Computed values

[DFT-HSE06] Pd8SbP2 in C2/m, +1.5% biaxial strain in the (100) plane, other dimensions held: DOS within ~0.4 eV of E_F = 0.309 states/eV per atom
[DFT-r2SCAN] intermetallic ZnPd2In in P4/mmm: compression modulus = 145 GPa
[DFT-r2SCAN] AlB2Fe2 MAB phase, under uniaxial strain of +2.4% in the [100] direction: volume per atom = 9.2 Å³ per atom [expt.: unstrained AlB2Fe2 (Cmmm): volume = 9.28 Å³/atom (diffraction)]
[DFT-r2SCAN] intermetallic Ta2W5 in R-3m: ΔH_f = -0.10 eV atom⁻¹
[DFT-r2SCAN] CrMoRu6 in P-6m2, +3% uniaxial strain along [11-20], other dimensions held: DOS within ~0.2 eV of E_F = 1.079 states/eV per atom, strain-induced change in total energy = 18.60 meV atom⁻¹, axial stress under uniaxial loading (tensile positive) = 13.83 GPa
[r2SCAN+D3(BJ)] C7H5IO2 in P21, at 1.5 GPa (remark: doubtful): directional harmonic mean hole mass ⟨1/m_h*⟩⁻¹ = 1.446 m₀
[DFT-PBEsol] ZnPtF6 (zinc platinum fluoride) in R-3: electron effective mass m* = 2.59 m₀
[DSH] Sc2VAsO8 in I-4: calculated electronic band gap = 5.35 eV